Task: estimate the hybrid DFT (HSE06) result for Al3P2As (space group P3m1).
Answer: theoretical E_g 2.04 eV

Task: estimate the DFT (r2SCAN) result for a Sn atom occupying a Li lattice site (Sn_Li) (site 1 of 2) in Ag₂Li₃Mg₃ (space group Amm2) (1 out of 12) (remark: doubtful: it includes the strain energy of another functional's geometry).
Answer: substitutional energy -0.38 eV

Q: What does PBE+D3(BJ) give for AlGaO₃ (space group Cm)?
A: The theoretical maximum gap around the Fermi energy is 2.834 eV and the theoretical electronic gap between occupied and empty levels is 2.834 eV.
Experiment gives AlGaO3 (alloy, R-3c) a band gap of 6.45 eV (film, XPS energy-loss onset).

Q: What does rev-vdW-DF2 give for a 2D sheet of GeSb₂Se₄ (space group R3m) (thickness of 2 layers)?
A: The mean distance to the closest neighbouring atom is 2.788 angstrom, the thickness between the outermost atoms is 23.55 angstrom and the mean interlayer spacing ⟨d⟩ is 13.10 angstrom.

Task: estimate the PET-OMAD-S (machine-learned potential) result for Al₄Mg (space group C2/m).
Answer: heat of formation 0.02 eV/atom

Q: What does DFT (PBE) give for the (110) surface of chalcopyrite copper indium selenide (8.3 Å slab)?
A: The E_vac − E_CBM is 4.41 eV.
Measurements on CuInSe2 (chalcopyrite, I-42d) find an electron affinity of 4.58 eV (300 K).

Q: What does DFT (PBEsol) give for the (001) surface of Cl₃FeK (space group Pnma) (7.1 Å slab) (remark: doubtful: the gap is so narrow that the bands may be crossed or inverted)?
A: The theoretical E_g is 0.05 eV.

Task: estimate the DFT (PBE) result for NaBiO2 (space group C2/c).
Answer: atomic volume 16.1 A^3/atom
When it is measured, the volume is 15.60 Å³/atom (diffraction).

Task: estimate the DFT (PBE) result for Zn on a lattice site (Zn_Ag) in face-centered cubic metallic silver (1 out of 27).
Answer: electronic density of states near the Fermi level (within about 0.4 eV) 0.257 states/eV per atom

Task: estimate the PBE+D3 result for the neutral In vacancy (V_In) (site 1 of 4) in AlAs₆GaIn₄ (space group P1) (supercell of 36 atoms).
Answer: theoretical maximum gap around the Fermi energy 0.248 eV and theoretical electronic gap between occupied and empty levels 0.000 eV

Task: estimate the DFT (PBE) result for the (112̄0) surface of delafossite CuLaO₂ (space group R3̄m) (5.8 Å slab).
Answer: ionization potential (IP) 3.31 eV

Task: estimate the SevenNet-0+D3(BJ) (machine-learned potential) result for a 2D sheet of BiSbTe₃ (space group R3̄m) (thickness of 2 layers).
Answer: cleavage energy E_cl 0.43 J m-2